CH4N2Se [P-421m] by r2SCAN => calculated band gap 3.69 eV
MgCd3Zn2S6 [P3m1] by HSE06 => formation energy -0.92 eV per atom
MgCd4Zn2Te7 [Imm2], -2% uniaxial strain along [100] by HSE06 => calculated smallest direct gap 1.770 eV
Ru2Pt3Ag3 [Pmm2] by HSE12 => density of states within about 0.2 eV of the Fermi level 0.268 states/eV per atom, spin polarisation near the Fermi level -23.57 %, largest spin moment on one atom 2.523 μB
HgBiAsSe [R3m] by PET-OMAD-S (machine-learned potential) => elastic constant C11 47.57 GPa, elastic constant C12 30.03 GPa, elastic constant C13 25.33 GPa, elastic constant C33 59.16 GPa, elastic constant C44 -13.02 GPa
RbZn4P3 [R-3m] by PBEsol+D3(BJ) => volume 19.3 Å³ per atom [observed: RbZn4P3 (P4/mmm): volume = 20.74 Å³/atom (200 K, diffraction)]
CsRbPdSi2 [P3m1] by HSE12 => calculated band gap 1.13 eV
Pd4NiCuSn2 [Pmmm], strained +4.5% in shear between [010] and [001] by r2SCAN => density of states within about 0.2 eV of the Fermi level 0.405 states/eV per atom, energy relative to the unstrained cell 6.759 meV/atom, shear stress 3.178 GPa
La2TaPt4Si3 [P-4m2] by PBEsol => volume 18.6 Å³ per atom
NaAgS [Cmme] by LDA => calculated smallest direct gap 2.317 eV
ZrTaW2C4 [C2/m], at 3 GPa by PBEsol => volume 10.8 Å³ per atom
Ni4Au3 [I4/mmm] by LDA => density of states within about 0.2 eV of the Fermi level 1.320 states/eV per atom, spin polarisation near the Fermi level -66.82 %, largest spin moment on one atom 0.461 μB
V3Cr5 [P4/mmm] by BEEF-vdW => formation energy -0.07 eV per atom
V3C [Cmcm] by PBEsol => volume 10.6 Å³ per atom
NiAs-type NbS [P63/mmc], -1.5% uniaxial strain along [1-100] by WC => calculated band gap 0.00 eV
C9H5N [P-1] by r2SCAN+D4 => calculated band gap 3.10 eV